{"formula": "Al2 Ga1 In1 O6", "sg": "Cm", "xc": "DFT-PBEsol", "electron effective mass [electron masses]": 0.28}
{"formula": "Ge1 Si1 (11-20) surface", "sg": "P3m1", "case": "3.9 Å film, hydrogen-capped", "xc": "DFT-PBE", "electron affinity [eV]": 2.85}
{"formula": "scheelite-type AgReO4", "measured": "volume 14.18 Å³/atom (297 K, diffraction)", "xc": "DFT-PBE", "volume [Å³ per atom]": 15.0}
{"formula": "cubic BaCl2 (1 1 1) surface", "sg": "Fm-3m", "case": "17.1 Å film", "xc": "DFT-PBEsol", "surface energy [J/m²]": 0.20}
{"formula": "Ga1 Li1 S2 (1 0 0) surface", "sg": "Pna2_1", "case": "9.8 Å film", "measured": "bulk Ga1 Li1 S2 (Pna21): band gap 4.15 eV", "xc": "PBE+D3(BJ)", "calculated band gap [eV]": 2.45}
{"formula": "N2 O1 Si2", "sg": "Cmc2_1", "case": "Ga on the Si site, 1 in 12", "xc": "MACE-MPA-0 (machine-learned potential)", "substitution energy [eV]": 2.59}
{"formula": "4H-GaSe", "case": "free-standing 2D crystal, 1 layer", "xc": "r²SCAN+D3(BJ)", "remark": "doubtful: it includes the strain energy of another functional's geometry", "formation energy [eV per atom]": -0.64}
{"formula": "Br2 Cu1", "sg": "C2/m", "case": "free-standing 2D crystal, 4 layers", "xc": "DFT (r2SCAN)", "density of states within about 0.2 eV of the Fermi level [states/eV per atom]": 0.702}
{"formula": "YLuSe2F2", "sg": "R-3m", "case": "(11-20) surface, 8.1 Å film", "xc": "DFT-PBE", "surface energy [J/m²]": 0.56}
{"formula": "BaSeO3", "sg": "P21/m", "case": "(010) surface, 5.6 Å film", "xc": "HSE06@PBE", "calculated band gap [eV]": 5.82}
{"formula": "Ag1 Au1 Pt2 (0 1 0) surface", "sg": "C2/m", "case": "5.6 Å film", "xc": "EAM (force field)", "surface energy [J/m²]": 1.72}
{"formula": "As2 Pb1 Pd2", "sg": "P4/nmm", "xc": "DFT-PBE", "lattice constant a [Å]": 4.417, "lattice constant c [Å]": 10.44, "density [g/cm³]": 9.291, "mean distance to the nearest neighbour [Å]": 2.697, "shortest distance between two atoms [Å]": 2.516}
{"formula": "Al5N2P2As", "sg": "R3m", "xc": "SevenNet-0 (machine-learned potential)", "lowest optical phonon at the zone centre (negative if imaginary) [cm⁻¹]": 55.79}
{"formula": "CrBr3", "sg": "R-3", "case": "sheet, 3 layers", "xc": "rev-vdW-DF2", "ionization energy [eV]": 6.32}
{"formula": "FeB-type HfSi", "sg": "Pnma", "case": "(001) surface, 13.1 Å film", "xc": "revPBE", "calculated band gap [eV]": 0.00}
{"formula": "MoSi2-type AlAu2 (0 0 1) surface", "sg": "I4/mmm", "case": "4.4 Å film", "xc": "DFT-PBEsol", "remark": "doubtful", "density of states within about 0.2 eV of the Fermi level [states/eV per atom]": 0.369}